Computed values

- ReSTe (space group P-3m1): PBE+D3(BJ) V/N 19.8 A^3/atom [experimental value: ReSTe (F-43m): volume 21.19 Å³/atom (diffraction)]
- lithium hexafluoroarsenate(V) (space group R-3): GGA-PBEsol V/N 14.1 A^3/atom